SnH3CPO3 (P21/c): calculated and measured properties

### Volume
| source | value | notes |
|---|---|---|
| lab | 12.76 Å³/atom | 293 K, diffraction |
| r²SCAN+rVV10 | 12.29 Å³/atom | calculated |